Computed values

We ran DFT-PBE on ordered Hf₀.₂₅Zr₀.₇₅O₂ (space group Amm2, #38) and found that its a is 3.615 Å, its cell length b is 7.226 Å, its lattice constant c is 10.54 Å, its crystal density is 7.001 g/cm^3 and its average distance from each atom to its closest neighbor is 2.074 Å.
When ordered In₀.₅Sc₀.₅N (space group P3m1, #156) is calculated with DFT-PBE (remark: without LO-TO splitting), the ω_max(Γ) is 550 cm⁻¹.
When VNiSi (space group F4̄3m, #216) is calculated with DFT-PBEsol, the heat of formation is -0.36 eV/atom.
We ran DFT-PBEsol on ordered InP₀.₈Sb₀.₂ (space group R3m, #160) (+2% biaxial strain in the (11-20) plane, other dimensions held) and found that its strain energy Es is 8.706 meV atom⁻¹ and its avg. in-plane stress (+ = tension) is 2.537 GPa.
When CoTa₂ (space group Fm3̄m, #225) is calculated with SevenNet-0 (machine-learned potential), the softest optical mode frequency at q = 0 (negative if unstable) is 96.13 cm⁻¹.
When a 2D form of InSe is calculated with DFT-PBEsol, the ionization potential is 6.08 eV.
We ran DFT-PBE on Rb₂ZrClI₅ (space group I4mm, #107) (at 2 GPa) and found that its a is 8.013 Å, its lattice constant c is 10.69 Å, its crystal density is 4.510 g/cm^3, its average distance from each atom to its closest neighbor is 2.989 Å and its average distance from the Zr site to its first coordination shell is 2.429 Å.
We ran DFT (LDA) on Pt₃Ga₇ (space group Im3̄m, #229) and found that its heat of formation is -0.54 eV/atom.
We ran r2SCAN+rVV10 on MgMnSe₂ (space group I4₁/amd, #141) and found that its largest local magnetic moment (spin contribution) is 4.442 μ_B.
When ZrRuN₂ (space group R3̄m, #166) (+1% biaxial strain in the (0001) plane) is calculated with PET-OMAD-S+D3(BJ) (machine-learned potential), the softest optical mode frequency at q = 0 (negative if unstable) is 119.6 cm⁻¹.
When IrNiGeSi (space group Pmn2₁, #31) is calculated with revTPSS (remark: doubtful: it includes the strain energy of another functional's geometry), the heat of formation is -0.52 eV/atom.
We ran HSE06@PBE on a sheet of HfZrS4 (+0.8% uniaxial strain along a shortest lattice vector) and found that its electron affinity χ is 4.84 eV.
We ran DFT-PBE on MoRe (space group P3m1) (at 16 GPa) and found that its a is 2.737 Å, its lattice constant c is 9.065 Å, its crystal density is 15.94 g/cm^3, its average distance from each atom to its closest neighbor is 2.711 Å, its minimum distance from Mo to its nearest neighbors is 2.737 Å and its longest Mo–X distance (X = first-shell neighbor) is 2.830 Å.
We ran WC on a 2D form of GeBi₂S₂Te₂ (remark: doubtful) and found that its ionization potential is 5.47 eV.
When B11 TiCu (+2.25% biaxial strain in the (001) plane) is calculated with EAM (force field), the strain energy Es is 3.326 meV atom⁻¹ and the avg. in-plane stress (+ = tension) is 1.533 GPa.
When ordered Al₀.₈In₀.₂N (space group Immm, #71) is calculated with DFT-PBEsol, the harmonic average of the effective mass of holes over crystal directions is 1.570 m_0.
When WMoN2 (space group Pmm2) (+6.75% shear strain between [010] and [100]) is calculated with DFT-PBEsol, the average distance from each atom to its closest neighbor is 2.115 Å, the minimum distance from W to its nearest neighbors is 2.114 Å and the longest W–X distance (X = first-shell neighbor) is 2.240 Å.
When PbSiS4 (space group P-4m2) is calculated with DFT (LDA), the heat of formation is -0.26 eV/atom.
When InGaAl₂AsP₂Sb (space group Pm, #6) (+1.5% shear strain between [001] and [010]) is calculated with MS2, the harmonic average of the effective mass of holes over crystal directions is 0.230 m_0.
When HfGeZrTiO₈ (space group I4̄, #82) (+2.4% biaxial strain in the (001) plane) is calculated with DFT-HSE06, the theoretical minimum direct band gap is 4.817 eV.
When Mg3Zn4S2Se5 (space group R3m) (+3.38% shear strain between [1-100] and [0001]) is calculated with PET-OMAD-S (machine-learned potential), the strain energy Es is 1.410 meV atom⁻¹ and the shear stress is 0.586 GPa.
When Hf₂ZrS₆ (space group R3̄, #148) (-1% biaxial strain in the (0001) plane) is calculated with PBE+D3(BJ), the softest optical mode frequency at q = 0 (negative if unstable) is 57.59 cm⁻¹.
When chalcopyrite ZnSnAs₂ (at 6 GPa) is calculated with PET-OMat-S (machine-learned potential), the softest optical mode frequency at q = 0 (negative if unstable) is 42.57 cm⁻¹.
We ran DFT-PBEsol on CaSrNF (space group R3m, #160) (+1% biaxial strain in the (0001) plane) and found that its strain energy Es is 1.370 meV atom⁻¹ and its avg. in-plane stress (+ = tension) is 1.486 GPa.
We ran SevenNet-0 (machine-learned potential) on InGaBAs3 (space group P3m1) and found that its C44 is 17.67 GPa.
We ran DFT-PBE on CaMg₂Sb₂ (space group P3̄m1, #164) (-1% uniaxial strain along [11-20]) (remark: without LO-TO splitting) and found that its ω_max(Γ) is 241 cm⁻¹.
We ran PW91 on ordered Hf₀.₅Zr₀.₅N (space group R3̄m, #166) (-0.75% biaxial strain in the (0001) plane) and found that its density of states within about 0.2 eV of the Fermi energy is 0.312 states/eV per atom, its average Fermi velocity is 8.409 10⁵ m/s, its strain energy Es is 1.981 meV atom⁻¹ and its avg. in-plane stress (+ = tension) is -3.607 GPa.
When ordered Ta₀.₂₅Nb₀.₇₅N (space group P3m1, #156) (at 6 GPa) is calculated with DFT-r2SCAN, the theoretical electronic band gap is 0.00 eV.
Experimentally, unstrained NiS (R3m) has a highest zone-centre phonon of 370 cm⁻¹ (Raman). When α-NiS (+2.4% biaxial strain in the (0001) plane) is calculated with DFT-r2SCAN (remark: without LO-TO splitting), the ω_max(Γ) is 287 cm⁻¹.
We ran revPBE on Tl₃NbSe₄ (space group I4̄3m, #217) (on the lattice of Tl3VSe4) and found that its conduction-band effective mass is 1.19 m_0.
When ordered PdTe₀.₅Se₀.₅ (space group P6̄m2, #187) is calculated with DFT-PBEsol, the density of states within about 0.4 eV of the Fermi energy is 0.759 states/eV per atom.
We ran DFT-PBE on Zr₂NiAs₂ (space group P6₃/mmc, #194) and found that its magnetic moment is 0.00 Bohr magnetons per atom.